Formula & Symmetry & Method & Result & measured \\
\hline
K2SnTe3 & P-1 & DFT-HSE06 & calculated direct band gap 1.12 eV; calculated band-gap energy (incl. SOC) 1.03 eV & - \\
Bi2 O1 S2 & P4/nmm & DFT-HSE06 & calculated direct band gap 1.31 eV & optical gap 0.99 eV (from a Tauc plot that assumes a direct transition, at an unstated temperature, by diffuse reflectance, on a powder) \\